Compound, Symmetry, Case, Theory, Remark, Result, experimental value
SnGeSi2O8, #5, -, r2SCAN, -, enthalpy of formation -2.32 eV/atom, -
Ti4FeS8, #12, pressurized to 5 GPa, GFN1-xTB (tight binding), doubtful: it relaxed to a cell whose proportions differ from the given one's by over 8%, mean atomic volume 15.2 Å³ per atom, Ti4FeS8 (C2/m) at ambient pressure: volume 17.82 Å³/atom (diffraction)
ordered ZnS0.5Se0.5, #186, -, PBEsol, -, computed VBM–CBM gap 1.23 eV, -
GeTa2C2Sn, P3m1, +0.5% biaxial strain in the (0001) plane, LDA, -, mean atomic volume 16.5 Å³ per atom, -
InGaSeTe, #46, -, LDA, -, mean atomic volume 26.0 Å³ per atom, -
Zn2PbSn, #6, "+2% biaxial strain parallel to (001), zero out-of-plane strain", PBE, -, N(E) within ~0.2 eV of E_F 0.421 states/eV per atom; average band velocity magnitude at E_F 10.64 10⁵ m/s; E_strained − E_unstrained 5.491 meV per atom; average in-plane stress (σ_xx + σ_yy)/2 (tensile > 0) 1.896 GPa, -
rock-salt LaP, Fm-3m, -, PBE, -, enthalpy of formation -1.59 eV/atom, formation enthalpy -1.57 eV/atom (NaCl type)
TlI, Fm-3m, -, PET-OMat-S (machine-learned potential), -, isotropic shear modulus μ (Hill approximation) 5.69 GPa; VRH Young's modulus 14.97 GPa; single-crystal elastic constant C11 32.35 GPa; single-crystal elastic constant C12 4.13 GPa; single-crystal elastic constant C44 2.77 GPa; ν_VRH 0.316, -
27R-SiC, R3m, +2.4% uniaxial strain along [1-100], PBEsol, -, mean atomic volume 10.5 Å³ per atom, "unstrained SiC (27-layer polytype, R3m): volume 10.34 Å³/atom (diffraction)"
Ta3N5, Cmcm, "+1.6% biaxial strain in the (001) plane, other dimensions held", PET-OMat-S (machine-learned potential), -, E_strained − E_unstrained 11.67 meV per atom; average in-plane stress (σ_xx + σ_yy)/2 (tensile > 0) 8.611 GPa, -
orthorhombic GeS, -, pressurized to 2 GPa, PBEsol, -, K_0 53 GPa, "GeS (alpha-SnS type, Pnma) at ambient pressure: bulk modulus 40.7 GPa"
InGaCl2Br2, #12, -2% (100) biaxial strain, rev-vdW-DF2, -, lattice parameter a 11.73 Å; b-axis length 3.628 Å; unit-cell edge length c 8.008 Å; density 4.336 g/cm3; average nearest-neighbor distance ⟨d_NN⟩ 2.576 Å; minimum first-shell distance around In 3.136 Å, -
HfMoPt8, P-1, -1.2% uniaxial strain along [001], vdW-DF, -, "N(E) within ~0.2 eV of E_F 1.075 states/eV per atom; E_strained − E_unstrained 1.654 meV per atom; uniaxial stress (+ tensile, − compressive) -2.785 GPa", -
W2Co2CS, Pmn21, -, PBE, -, mean atomic volume 11.6 Å³ per atom, -
Ba3Ti2SnO9, Cmmm, "-3% biaxial strain in the (001) plane, other dimensions held", r2SCAN, doubtful, hole effective mass (harmonic mean over directions) 1.186 m₀, -
hexagonal LiZnSb, P63mc, at 3 GPa, r2SCAN+rVV10, -, computed min. direct gap 0.818 eV, -